Formula	Symmetry	System	expt.	Theory	Remark	Calculated smallest direct gap [eV]
Mg2ScGa3O8	Cm	-1.5% biaxial strain in the (001) plane	-	DFT (PBE)	-	2.597
ordered Ba0.5Sr0.5HfO3	P4/mmm	-1.6% biaxial strain in the (110) plane	-	DFT (PBEsol)	-	3.714
ZnSiO3	Imm2	-	-	DFT (PBEsol)	-	2.538
YScO3	P6_3/mmc	-	-	hybrid DFT (HSE06)	-	4.923
InGa2P3	I-4m2	-3.6% uniaxial strain along [100], other dimensions held	-	DFT (PBEsol)	-	1.112
wurtzite AlAs	-	-	AlAs (cubic, F-43m): smallest direct gap = 2.95 eV	rSCAN	-	2.256
HfSn2S6	C2/m	at 4.5 GPa	-	HSE06@PBE	-	1.477
Cu8O2SeS	F-43m	-3% biaxial strain in the (001) plane	-	rev-vdW-DF2	-	0.845
Cd2HgTe3	P3m1	+2.25% shear strain between [1-100] and [11-20]	-	DFT (PBE)	doubtful: the gap is so narrow that the bands may be crossed or inverted	0.067
Ba2BiTaO6	R-3	+3% biaxial strain in the (10-10) plane	Ba2BiTaO6 (R-3): band gap = 3.2 eV (film, 40 nm, optical absorption)	PBE0@PBE	-	4.169
ordered Sc0.5In0.25Al0.25N	Pmmm	at 20 GPa	-	GW (G0W0@PBE)	-	1.775
Sn2OH2	C2/m	+0.75% biaxial strain in the (010) plane	-	rev-vdW-DF2	-	0.382
PbGe2Se3	Immm	-	-	r2SCANh	-	0.511
GeSc2Se2Te2	I-4m2	-2.4% biaxial strain in the (001) plane	-	DFT (PBE)	-	0.418
MgTe	F-43m	-	band gap = 3.6 eV	GW (G0W0@PBEsol)	-	3.588
monoclinic Ga2S3	Cc	-	band gap = 3.2 eV	WC	-	1.550